Relaxed structures from a DFT study of interstitial Co in Nb2O5 (C2/c)

They can include metastable forms and reference structures, such as a clean host or a free molecule. Learned potentials proposed many of the starting structures, and made any amorphous part.

A periodic cell (CoNb20O50, charge +6, atomic moments summing to 2.7 μB), relaxed in r2SCAN with forces of up to 0.30 eV/Å left:
71
Lattice="6.3972 -7.3394 0.0298 -7.8231 -2.4465 5.3619 -4.9713 -7.3394 -5.4214" pbc="T T T"
Nb -3.524 -10.988 -4.116
O -5.335 -6.849 -4.115
Nb -0.79 -13.543 -4.01
Nb -3.5 -6.414 -3.964
O -1.764 -15.035 -3.354
O -1.724 -10.142 -3.407
O 2.009 -11.787 -3.107
O -4.231 -9.447 -2.975
O -7.105 -10.079 -2.551
O -0.766 -7.586 -2.554
O -0.708 -12.486 -2.519
O -3.237 -11.86 -2.089
O 3.15 -9.403 -1.975
O -3.303 -6.905 -2.032
Nb -4.116 -13.423 -1.459
Nb -1.443 -10.946 -1.353
O 0.373 -10.233 -1.374
Nb -7.806 -8.585 -1.385
Nb -4.281 -8.558 -1.378
O -6.057 -7.805 -1.379
Nb -1.409 -6.017 -1.368
Nb 2.1 -6.108 -1.274
O 0.361 -5.297 -1.322
Nb 2.16 -10.848 -1.194
O -6.069 -12.858 -1.093
O -2.557 -14.365 -0.697
O -8.812 -11.909 -0.741
O -2.459 -9.395 -0.736
O 3.987 -6.922 -0.688
O -2.465 -4.503 -0.718
O -5.015 -5.209 -0.352
O -4.989 -10.09 -0.27
O 1.436 -2.737 -0.264
O -5.099 -14.887 -0.069
O 1.447 -7.596 -0.143
O -1.669 -11.966 0.163
O -7.794 -9.573 0.158
O -1.42 -7.015 0.18
O -1.389 -2.119 0.2
O -7.62 -14.211 0.288
O -10.323 -10.215 0.579
O -3.967 -2.818 0.639
Co -6.041 -13.514 0.669
O -4.271 -12.67 0.721
O -3.957 -7.7 0.666
O 2.556 -5.193 0.654
Nb -5.062 -6.174 1.187
O -6.68 -11.926 1.327
Nb -8.513 -11.062 1.312
O -0.373 -9.379 1.273
Nb -2.096 -8.499 1.293
O -6.829 -6.91 1.263
Nb -8.576 -6.166 1.329
Nb -2.03 -3.638 1.282
Nb -4.874 -10.798 1.398
Nb 1.37 -8.629 1.393
O -0.319 -4.455 1.4
O -3.113 -5.256 1.946
O -3.155 -10.122 1.977
O -9.677 -7.679 1.989
O -5.644 -4.652 2.388
O -5.837 -9.506 2.48
O 0.618 -7.081 2.48
O -8.578 -5.14 2.829
O -2.091 -7.661 2.922
O -4.657 -2.103 3.332
O -4.656 -7.005 3.353
Nb -3.013 -6.024 3.713
Nb -5.681 -3.673 3.93
Nb -2.796 -10.91 4.037
O -1.026 -10.218 4.013

A periodic cell (CoNb20O50, charge +7, atomic moments summing to 1.9 μB), relaxed in r2SCAN with forces of up to 0.71 eV/Å left:
71
Lattice="6.3972 -7.3394 0.0298 -7.8231 -2.4465 5.3619 -4.9713 -7.3394 -5.4214" pbc="T T T"
Nb -0.685 -13.489 -4.298
Nb -3.68 -11.034 -4.193
O -5.361 -6.938 -4.221
Nb -3.613 -6.133 -4.117
O -1.782 -15.007 -3.466
O -1.661 -10.122 -3.521
O 2.026 -11.944 -2.957
O -4.202 -9.504 -2.977
O -0.617 -12.675 -2.528
O -7.165 -10.026 -2.538
O -0.765 -7.631 -2.546
O -3.192 -11.841 -2.125
O 3.109 -9.377 -2.099
O -3.301 -6.974 -2.076
Nb -1.349 -11.083 -1.945
Nb 2.283 -10.97 -1.467
Nb -4.481 -8.43 -1.508
O -6.149 -7.672 -1.548
O -6.065 -12.56 -1.368
Nb -7.945 -8.436 -1.443
Nb -1.488 -6.188 -1.36
Nb 2.014 -6.076 -1.364
O 0.246 -5.344 -1.372
Nb -4.306 -13.291 -1.325
O 0.364 -10.37 -1.098
O -8.883 -11.785 -0.773
O -2.44 -14.175 -0.719
O 3.875 -6.954 -0.708
O -2.596 -4.608 -0.695
O -4.792 -10.001 -0.319
O 1.344 -7.615 -0.285
O 1.357 -2.691 -0.32
O -4.953 -14.869 -0.219
O -2.045 -10.468 -0.112
O -5.119 -5.065 -0.065
O -7.849 -14.332 0.135
O -1.463 -7.321 0.098
O -7.783 -9.343 0.165
O -1.719 -2.182 0.158
O -1.261 -11.578 0.375
O -3.876 -12.49 0.637
O -10.371 -10.103 0.561
O -3.924 -7.775 0.561
Co 0.47 -10.997 0.722
O 2.394 -5.208 0.652
O -4.249 -2.836 0.73
Nb -8.447 -10.872 1.173
O -6.79 -6.755 1.227
O -6.735 -11.712 1.277
Nb -4.972 -10.915 1.274
Nb -8.675 -6.213 1.339
O -0.455 -4.436 1.276
Nb 1.417 -8.275 1.409
Nb -4.944 -6.423 1.45
Nb -2.215 -3.693 1.378
O -0.272 -9.444 1.452
Nb -2.111 -8.618 1.466
O -9.617 -7.704 2
O -3.277 -5.255 1.998
O -3.245 -10.07 2.099
O -5.755 -4.447 2.275
O -5.739 -9.38 2.374
O 0.561 -6.942 2.498
O -8.581 -5.151 2.839
O -2.147 -7.557 2.9
O -4.737 -6.902 3.355
O -4.711 -1.998 3.383
Nb -2.901 -10.992 4.008
O -1.122 -10.189 4.01
Nb -2.87 -5.946 4.029
Nb -5.762 -3.517 4.098

A periodic cell (CoNb20O50, charge +2, atomic moments summing to 2.9 μB), relaxed in r2SCAN with forces of up to 0.33 eV/Å left:
71
Lattice="6.3972 -7.3394 0.0298 -7.8231 -2.4465 5.3619 -4.9713 -7.3394 -5.4214" pbc="T T T"
Nb -0.674 -13.491 -4.069
Nb -3.53 -11.075 -4.101
O -5.296 -6.884 -4.072
Nb -3.518 -6.122 -4.111
O -1.72 -15.044 -3.426
O -1.73 -10.153 -3.405
O -4.259 -9.511 -2.967
O 2.165 -11.931 -2.915
O -7.071 -10.058 -2.574
O -0.69 -12.517 -2.522
O -0.701 -7.6 -2.54
O -3.211 -6.959 -2.07
O -3.216 -11.867 -2.05
O 3.182 -9.397 -2.018
Nb -7.868 -8.48 -1.51
Nb -4.14 -8.522 -1.464
Nb -4.249 -13.407 -1.433
O -6.017 -12.672 -1.399
Nb -1.397 -10.989 -1.373
Nb 2.162 -10.958 -1.373
O 0.369 -10.237 -1.366
Nb -1.398 -6.052 -1.372
O -6.02 -7.856 -1.32
Nb 2.172 -6.045 -1.33
O 0.387 -5.333 -1.341
O -2.418 -14.309 -0.735
O -8.821 -11.854 -0.749
O -2.467 -9.427 -0.731
O 3.969 -6.964 -0.692
O -2.438 -4.513 -0.744
O -4.946 -14.953 -0.262
O -4.959 -5.165 -0.256
O -4.986 -10.058 -0.186
O 1.437 -7.623 -0.23
O 1.452 -2.724 -0.199
O -7.781 -9.485 0.139
O -7.781 -14.386 0.168
O -1.395 -11.963 0.17
O -1.499 -7.049 0.157
O -1.398 -2.15 0.154
O -3.918 -12.625 0.643
O -10.305 -10.13 0.617
O -3.932 -2.805 0.648
Co -6.131 -8.655 0.653
O -4.064 -7.733 0.695
O 2.479 -5.265 0.684
O -6.734 -11.768 1.314
Nb -8.549 -11.073 1.312
O -0.378 -9.323 1.304
Nb -2.157 -8.589 1.334
Nb 1.407 -8.613 1.296
O -6.696 -6.919 1.332
Nb -8.503 -6.145 1.305
Nb -4.873 -5.998 1.347
O -0.34 -4.458 1.308
Nb -2.092 -3.663 1.297
Nb -4.921 -11.156 1.352
O -9.528 -7.688 1.937
O -3.17 -10.143 1.987
O -3.136 -5.239 1.969
O -5.712 -9.462 2.432
O 0.728 -7.071 2.468
O -5.726 -4.592 2.472
O -8.512 -5.146 2.819
O -2.137 -7.6 2.86
O -4.644 -2.093 3.336
O -4.639 -6.958 3.386
Nb -2.818 -10.931 4.015
O -1.04 -10.206 4.046
Nb -5.669 -3.612 4.037
Nb -2.827 -6.069 4.053

A periodic cell (CoNb20O50, charge +2, atomic moments summing to 2.9 μB), relaxed in r2SCAN with forces of up to 0.24 eV/Å left:
71
Lattice="6.3972 -7.3394 0.0298 -7.8231 -2.4465 5.3619 -4.9713 -7.3394 -5.4214" pbc="T T T"
Nb -0.677 -13.494 -4.066
Nb -3.526 -11.06 -4.077
O -5.299 -6.887 -4.057
Nb -3.502 -6.179 -4.024
O -1.751 -15.028 -3.4
O -1.724 -10.151 -3.399
O 2.153 -11.945 -2.892
O -4.26 -9.517 -2.932
O -0.679 -12.498 -2.528
O -7.147 -10.065 -2.54
O -0.682 -7.616 -2.481
O -3.202 -11.843 -2.046
O 3.2 -9.418 -1.996
O -3.216 -6.981 -2.014
O -6.012 -12.699 -1.376
Nb -1.34 -10.969 -1.375
Nb 2.187 -10.982 -1.353
Nb -7.844 -8.536 -1.355
Nb -4.283 -8.519 -1.413
O -6.057 -7.803 -1.394
Nb 2.173 -6.041 -1.359
O 0.388 -5.337 -1.352
Nb -4.181 -13.28 -1.288
O 0.403 -10.211 -1.303
Nb -1.395 -6.068 -1.337
O -2.446 -14.308 -0.682
O -8.822 -11.875 -0.731
O -2.424 -9.415 -0.724
O 3.975 -6.986 -0.677
O -2.43 -4.518 -0.695
O -4.998 -14.993 -0.222
O -4.947 -10.078 -0.233
O 1.438 -7.613 -0.217
O -4.955 -5.18 -0.244
O 1.404 -2.756 -0.213
O -7.801 -14.415 0.132
O -1.422 -11.945 0.163
O -7.81 -9.507 0.178
O -1.4 -7.038 0.199
O -1.403 -2.169 0.202
O -3.944 -7.714 0.637
O -3.944 -12.605 0.676
O -10.328 -10.165 0.673
O 2.47 -5.26 0.694
O -3.927 -2.807 0.668
Nb -2.188 -8.674 1.197
O -6.746 -11.786 1.317
Nb -4.992 -11.024 1.328
Nb 1.533 -8.577 1.302
O -6.728 -6.888 1.309
Nb -8.501 -6.162 1.323
Nb -4.945 -6.16 1.288
Nb -8.532 -11.039 1.35
O -0.343 -9.252 1.45
O -0.333 -4.452 1.368
Nb -2.116 -3.73 1.359
O -3.136 -10.158 1.972
O -9.545 -7.691 1.968
O -3.15 -5.267 1.987
O -5.668 -4.62 2.449
O -5.661 -9.502 2.474
O 0.696 -7.103 2.624
O -2.152 -7.633 2.842
O -8.486 -5.157 2.848
Co -0.517 -8.452 3.435
O -4.633 -6.964 3.352
O -4.715 -2.081 3.42
Nb -2.863 -11.011 4.048
Nb -2.831 -6.077 4.024
Nb -5.614 -3.747 4.033
O -1.028 -10.232 4.06

A periodic cell (CoNb20O50, charge +2, atomic moments summing to 1 μB), relaxed in r2SCAN with forces of up to 0.34 eV/Å left:
71
Lattice="6.3972 -7.3394 0.0298 -7.8231 -2.4465 5.3619 -4.9713 -7.3394 -5.4214" pbc="T T T"
Nb -0.685 -13.502 -4.078
Nb -3.529 -11.074 -4.106
O -5.308 -6.891 -4.063
Nb -3.528 -6.132 -4.11
O -1.72 -15.039 -3.426
O -1.737 -10.15 -3.403
O -4.269 -9.512 -2.957
O 2.161 -11.934 -2.905
O -7.064 -10.036 -2.569
O -0.694 -12.525 -2.53
O -0.705 -7.602 -2.528
O -3.222 -11.872 -2.053
O -3.209 -6.961 -2.069
O 3.145 -9.37 -2.025
Nb -4.113 -8.536 -1.451
Nb -4.249 -13.422 -1.447
O -6.018 -12.671 -1.396
Nb -1.394 -11.011 -1.382
Nb 2.16 -10.967 -1.362
O 0.369 -10.25 -1.361
Nb -7.863 -8.523 -1.443
Nb -1.395 -6.055 -1.36
Nb 2.174 -6.061 -1.35
O 0.394 -5.339 -1.335
O -5.999 -7.843 -1.22
O -2.436 -14.312 -0.742
O -8.824 -11.85 -0.747
O -2.462 -9.446 -0.725
O 3.961 -6.966 -0.711
O -2.44 -4.514 -0.735
O -4.952 -14.954 -0.261
O 1.455 -7.646 -0.27
O -5.045 -10.01 -0.16
O -4.964 -5.177 -0.242
O 1.445 -2.718 -0.199
O -7.793 -14.389 0.156
O -1.402 -11.975 0.169
O -7.793 -9.465 0.177
O -1.461 -7.062 0.156
O -1.413 -2.156 0.151
O -3.939 -12.606 0.633
O -10.317 -10.132 0.622
Co -5.976 -8.535 0.615
O -3.964 -7.71 0.686
O 2.469 -5.262 0.663
O -3.931 -2.81 0.651
O -6.742 -11.76 1.327
Nb -8.556 -11.058 1.316
O -0.342 -9.327 1.313
Nb 1.44 -8.6 1.29
O -6.736 -6.959 1.326
Nb -8.526 -6.156 1.294
Nb -4.896 -6.058 1.337
O -0.346 -4.448 1.31
Nb -2.105 -3.678 1.316
Nb -4.935 -11.157 1.361
Nb -2.124 -8.603 1.35
O -9.545 -7.687 1.937
O -3.173 -10.14 1.984
O -3.153 -5.231 1.979
O -5.73 -9.341 2.304
O 0.719 -7.06 2.442
O -5.724 -4.614 2.472
O -8.538 -5.155 2.813
O -2.123 -7.601 2.868
O -4.637 -2.089 3.343
O -4.645 -6.966 3.379
Nb -2.812 -10.943 4.015
O -1.043 -10.213 4.041
Nb -2.826 -6.064 4.046
Nb -5.664 -3.624 4.019

A periodic cell (CoNb48O120, charge +3), relaxed in r2SCAN:
169
Lattice="-12.7944 0 -0.0595 -3.5454 7.3394 -10.813 -3.5454 -7.3394 -10.813" pbc="T T T"
O -17.44 -0.385 -21.002
O -7.447 0.449 -20.248
O -10.241 -0.365 -19.609
O -12.767 0.275 -19.146
O -15.66 -0.279 -18.793
O -18.187 0.405 -18.282
O -11.745 -2.089 -18.247
Nb -9.943 -1.204 -17.555
O -8.159 -0.465 -17.559
Nb -16.311 1.278 -17.608
Nb -12.75 1.261 -17.612
O -14.543 1.997 -17.613
Nb -6.39 -1.208 -17.547
O -17.372 -2.083 -16.957
O -17.368 2.807 -16.981
O -10.97 0.347 -16.924
O -13.508 -0.284 -16.47
O -7.112 -2.74 -16.413
O -7.078 2.155 -16.448
O -16.329 0.277 -16.081
O -9.937 -2.174 -16.015
O -9.939 2.72 -16.039
O -12.467 -2.806 -15.554
O -12.455 2.067 -15.562
O -6.068 -0.364 -15.523
O -8.886 -4.442 -14.86
Nb -10.68 -3.711 -14.867
Nb -7.121 -3.706 -14.869
O -15.278 -1.999 -14.873
Nb -17.05 -1.243 -14.92
Nb -13.497 -1.248 -14.931
O -8.868 0.455 -14.871
Nb -10.657 1.171 -14.881
Nb -7.086 1.191 -14.889
O -15.269 2.888 -14.921
Nb -17.049 3.621 -14.901
Nb -13.482 3.611 -14.935
O -5.268 -2.814 -14.178
O -11.688 -0.377 -14.218
O -5.283 2.078 -14.206
O -11.678 4.525 -14.245
O -14.251 -4.624 -13.802
O -14.2 0.295 -13.766
O -14.213 5.164 -13.791
O -7.803 -2.171 -13.707
O -7.794 2.732 -13.726
O -17.04 -5.176 -13.371
O -17.047 -0.285 -13.374
O -17.049 4.61 -13.374
O -10.684 -2.736 -13.323
O -10.653 2.161 -13.35
O -13.209 -2.081 -12.884
O -13.171 2.826 -12.875
O -6.778 -4.541 -12.798
O -6.78 0.362 -12.827
O -6.772 5.26 -12.823
Nb -14.078 -3.674 -12.291
Nb -14.201 6.121 -12.253
Nb -11.362 -6.134 -12.213
O -9.597 -5.361 -12.164
Nb -5.075 -3.644 -12.233
Nb -11.384 -1.16 -12.194
Nb -7.804 -1.162 -12.179
O -9.604 -0.463 -12.151
Nb -14.19 1.297 -12.243
Nb -4.97 1.266 -12.154
O -15.986 1.996 -12.222
Nb -11.354 3.724 -12.213
Nb -7.786 3.707 -12.185
O -9.575 4.44 -12.188
Nb -4.968 6.16 -12.15
Nb -7.825 -6.126 -12.148
O -15.98 -3.014 -11.995
O -12.402 0.378 -11.554
O -12.447 -4.558 -11.54
O -6 -2.093 -11.525
O -5.994 2.802 -11.503
O -12.39 5.256 -11.546
O -14.917 -0.258 -11.067
O -14.913 4.604 -11.063
O -8.524 -2.722 -11.019
O -8.512 2.163 -11.019
O -8.499 7.049 -10.997
O -15.004 -5.129 -10.949
O -11.376 -7.077 -10.657
O -11.546 -2.18 -10.662
O -11.357 2.74 -10.661
O -4.94 0.256 -10.624
O -4.971 5.178 -10.617
O -4.817 -4.497 -10.52
Co -15.913 -3.676 -10.19
O -13.887 2.087 -10.171
O -7.434 -5.225 -10.141
O -14.14 -2.875 -10.1
O -7.474 -0.372 -10.129
O -7.485 4.524 -10.127
O -10.316 -4.426 -9.479
Nb -12.089 -3.729 -9.474
Nb -8.51 -3.696 -9.483
Nb -5.702 -1.244 -9.456
Nb -14.878 -1.065 -9.455
O -10.294 0.456 -9.493
Nb -12.05 1.233 -9.516
Nb -8.505 1.193 -9.479
O -3.896 2.905 -9.455
Nb -14.908 3.627 -9.524
Nb -5.681 3.627 -9.454
O -10.283 5.318 -9.474
Nb -12.054 6.037 -9.494
Nb -8.502 6.045 -9.455
Nb -14.882 -6.313 -9.424
Nb -5.711 -6.174 -9.442
O -3.876 -2.073 -9.444
O -13.106 -0.356 -8.853
O -13.134 -5.265 -8.835
O -6.705 -2.8 -8.817
O -6.704 2.079 -8.808
O -13.105 4.527 -8.848
O -2.902 -4.482 -8.436
O -9.233 -2.167 -8.344
O -2.922 0.315 -8.28
O -9.229 2.723 -8.321
O -2.822 5.186 -8.29
O -12.116 -2.725 -7.959
O -12.08 2.171 -7.96
O -5.677 -5.175 -7.917
O -5.664 -0.282 -7.923
O -5.68 4.608 -7.916
O -14.607 2.808 -7.461
O -8.193 -4.531 -7.444
O -14.619 -2.062 -7.421
O -8.193 0.354 -7.439
Nb -6.397 -3.636 -6.757
Nb -12.795 -1.179 -6.764
Nb -9.227 -1.19 -6.8
O -11.006 -0.462 -6.794
Nb -6.421 1.269 -6.756
Nb -12.799 3.712 -6.787
Nb -9.233 3.705 -6.781
O -11.015 4.438 -6.786
Nb -2.819 -3.606 -6.734
O -4.599 -2.905 -6.746
Nb -2.85 1.312 -6.704
O -4.625 2.007 -6.74
O -7.416 -2.088 -6.117
O -13.827 0.367 -6.147
O -7.428 2.808 -6.103
O -9.936 -2.745 -5.656
O -3.55 -0.267 -5.58
O -9.945 2.149 -5.64
O -12.801 2.724 -5.258
O -12.78 -2.168 -5.243
O -6.399 0.276 -5.229
O -8.912 -0.386 -4.757
O -2.517 -2.814 -4.725
O -2.53 2.093 -4.699
O -5.318 -1.998 -4.065
Nb -7.097 -1.288 -4.09
Nb -3.531 -1.266 -4.057
O -11.727 0.435 -4.106
Nb -9.931 1.138 -4.125
Nb -13.5 1.172 -4.099
O -1.74 -0.358 -3.387
O -8.164 2.08 -3.416
O -4.266 0.274 -2.888
O -7.111 -0.294 -2.539
O -9.645 0.353 -2.058
O -12.43 -0.464 -1.401
O -2.419 0.4 -0.681

A periodic cell (CoNb48O120, charge +1, atomic moments summing to 2 μB), relaxed in r2SCAN:
169
Lattice="-12.7944 0 -0.0595 -3.5454 7.3394 -10.813 -3.5454 -7.3394 -10.813" pbc="T T T"
O -17.43 -0.387 -20.986
O -7.438 0.46 -20.261
O -10.25 -0.361 -19.624
O -12.773 0.279 -19.146
O -15.628 -0.276 -18.785
O -11.748 -2.081 -18.252
O -18.151 0.37 -18.291
Nb -9.944 -1.185 -17.573
Nb -6.379 -1.187 -17.571
O -8.159 -0.455 -17.575
Nb -16.333 1.268 -17.614
Nb -12.763 1.27 -17.617
O -14.553 1.996 -17.619
O -17.368 -2.079 -16.959
O -17.362 2.808 -16.967
O -10.968 0.363 -16.935
O -13.495 -0.273 -16.458
O -7.099 -2.729 -16.413
O -7.089 2.162 -16.425
O -16.333 0.282 -16.081
O -9.938 2.728 -16.053
O -9.941 -2.167 -16.038
O -12.469 -2.803 -15.555
O -12.458 2.081 -15.568
O -6.065 -0.361 -15.531
O -8.881 -4.439 -14.876
Nb -10.668 -3.71 -14.877
Nb -7.099 -3.712 -14.879
O -15.272 -1.988 -14.903
Nb -17.054 -1.256 -14.918
Nb -13.489 -1.251 -14.923
O -8.872 0.455 -14.885
Nb -10.659 1.18 -14.889
Nb -7.088 1.182 -14.882
O -15.266 2.895 -14.918
Nb -17.048 3.623 -14.91
Nb -13.48 3.624 -14.925
O -5.285 -2.806 -14.202
O -11.685 -0.359 -14.236
O -5.283 2.085 -14.208
O -11.68 4.529 -14.245
O -14.21 -4.617 -13.788
O -14.204 0.283 -13.751
O -14.204 5.164 -13.762
O -7.812 -2.168 -13.722
O -7.802 2.727 -13.721
O -17.043 -5.164 -13.372
O -17.051 -0.277 -13.382
O -10.65 2.17 -13.358
O -17.046 4.614 -13.38
O -10.661 -2.72 -13.344
O -13.174 -2.076 -12.877
O -13.172 2.81 -12.872
O -6.773 -4.528 -12.821
O -6.779 0.363 -12.836
O -6.772 5.261 -12.832
Nb -14.115 -3.645 -12.264
Nb -11.36 -6.101 -12.203
Nb -7.797 -6.079 -12.175
O -9.583 -5.353 -12.184
Nb -4.997 -3.609 -12.198
O -15.962 -2.91 -12.189
Nb -11.371 -1.17 -12.188
Nb -7.806 -1.174 -12.194
O -9.591 -0.444 -12.185
Nb -14.193 1.276 -12.223
Nb -4.976 1.271 -12.161
O -15.981 1.989 -12.215
Nb -11.366 3.714 -12.198
Nb -7.795 3.717 -12.189
O -9.582 4.442 -12.191
Nb -14.195 6.147 -12.23
Nb -4.97 6.161 -12.158
O -12.395 -4.537 -11.556
O -5.998 -2.08 -11.524
O -12.4 0.366 -11.542
O -5.996 2.812 -11.511
O -12.391 5.254 -11.545
O -14.927 -5.213 -11.07
O -14.918 -0.293 -11.059
O -14.913 4.609 -11.056
O -8.521 -2.718 -11.026
O -8.523 2.178 -11.021
O -8.508 7.062 -11.016
O -11.368 -7.069 -10.662
O -11.411 -2.171 -10.658
O -11.368 2.73 -10.661
O -4.92 -4.57 -10.573
O -4.976 0.287 -10.626
O -4.968 5.179 -10.625
Co -15.915 -3.62 -10.188
O -13.894 2.079 -10.169
O -7.467 -5.244 -10.139
O -13.933 -2.859 -10.141
O -7.512 -0.354 -10.144
O -7.487 4.533 -10.139
Nb -14.887 -6.223 -9.494
Nb -5.697 -6.166 -9.458
O -10.297 -4.442 -9.497
Nb -12.078 -3.714 -9.481
Nb -8.51 -3.704 -9.494
Nb -14.901 -1.198 -9.489
Nb -5.746 -1.219 -9.455
O -10.304 0.46 -9.493
Nb -12.084 1.196 -9.498
Nb -8.525 1.205 -9.482
O -3.902 2.904 -9.46
Nb -14.912 3.627 -9.521
Nb -5.687 3.63 -9.462
O -10.291 5.335 -9.492
Nb -12.073 6.056 -9.494
Nb -8.509 6.069 -9.485
O -3.954 -1.973 -9.431
O -13.117 -5.257 -8.853
O -6.715 -2.798 -8.818
O -13.109 -0.361 -8.844
O -6.715 2.091 -8.811
O -13.106 4.528 -8.845
O -2.848 -4.569 -8.331
O -9.236 -2.169 -8.336
O -2.861 0.298 -8.29
O -9.242 2.737 -8.323
O -2.833 5.175 -8.296
O -12.082 -2.725 -7.955
O -12.081 2.173 -7.96
O -5.677 -5.171 -7.931
O -5.689 -0.26 -7.914
O -5.681 4.618 -7.93
O -14.607 -2.078 -7.452
O -14.604 2.813 -7.466
O -8.197 -4.527 -7.449
O -8.206 0.367 -7.441
Nb -6.398 -3.628 -6.772
O -4.605 -2.9 -6.76
Nb -12.796 -1.175 -6.785
Nb -9.224 -1.181 -6.802
O -11.009 -0.454 -6.795
Nb -6.41 1.282 -6.755
O -4.62 2.004 -6.752
Nb -12.801 3.715 -6.792
Nb -9.233 3.723 -6.786
O -11.017 4.446 -6.789
Nb -2.823 -3.612 -6.725
Nb -2.836 1.284 -6.745
O -7.418 -2.084 -6.128
O -13.822 0.367 -6.143
O -7.431 2.821 -6.111
O -9.941 -2.729 -5.642
O -3.547 -0.274 -5.594
O -9.944 2.16 -5.639
O -12.789 -2.168 -5.259
O -12.796 2.728 -5.26
O -6.399 0.283 -5.231
O -8.912 -0.376 -4.756
O -2.516 -2.81 -4.717
O -2.522 2.087 -4.707
O -5.32 -1.996 -4.075
Nb -7.106 -1.277 -4.084
Nb -3.539 -1.259 -4.063
O -11.727 0.449 -4.105
Nb -13.507 1.183 -4.096
Nb -9.935 1.162 -4.117
O -1.736 -0.356 -3.391
O -8.142 2.08 -3.426
O -4.26 0.279 -2.899
O -7.1 -0.288 -2.546
O -9.63 0.357 -2.058
O -12.432 -0.46 -1.403
O -2.434 0.383 -0.692
